Simulation summary

At the HSE06 level, famatinite-type In0.75Ga0.25As shows a calculated direct band gap of 0.517 eV. When In0.75Ga0.25As (alloy, F-43m) is measured, the band gap is 0.57 eV (13 K, photoluminescence).
At the HISS level, delafossite CuInO2 (R-3m) (+0.75% uniaxial strain along [11-20]) shows a calculated direct band gap of 3.676 eV, a total energy per atom referenced to zero strain of 0.390 meV/atom and a σ (uniaxial, tension positive) of 1.222 GPa.
At the HSE06 level, RbLiZnS2 (C2/c) (+3% biaxial strain in the (100) plane) shows a calculated direct band gap of 3.610 eV.
According to PBEsol, cubic Ba2LaBiO6 (Fm-3m) has a calculated direct band gap of 2.532 eV. In the lab, Ba2LaBiO6 (monoclinic double perovskite, C2/m) shows an optical gap of 1.77 eV (powder, diffuse reflectance).
According to HSE06, NaMgAsO4 (I-4) (at 10 GPa) has a calculated direct band gap of 6.459 eV.
At the LDA level, orthorhombic K2PtSe2 (Immm) (applied [100]–[010] shear of +1.5%) shows a calculated direct band gap of 1.369 eV.
At the HSE06 level, monoclinic Cu2CdGeSSe3 (Cm) (at 2 gigapascals) shows a calculated direct band gap of 1.164 eV.
According to HSE06, orthorhombic ordered CsCl0.2I0.8 (Immm) has a calculated direct band gap of 4.888 eV.
According to HSE06, SrSc2O4 (Ama2) has a calculated direct band gap of 5.119 eV and a hole effective mass (harmonic mean over directions) of 5.545 m₀.
According to PBEsol, monoclinic Ba2Y2Ag2SeS5 (Cm) (in the unit cell of Ba2La2Ag2SeS5) has a calculated direct band gap of 1.164 eV.
According to HSE06, trigonal CsCdTlCl6 (P312) (+1.5% equibiaxial strain in (0001), other strain components zero) has a calculated direct band gap of 3.424 eV.
According to EV93, trigonal BaCa2Bi2 (P-3m1) has a calculated direct band gap of 1.584 eV.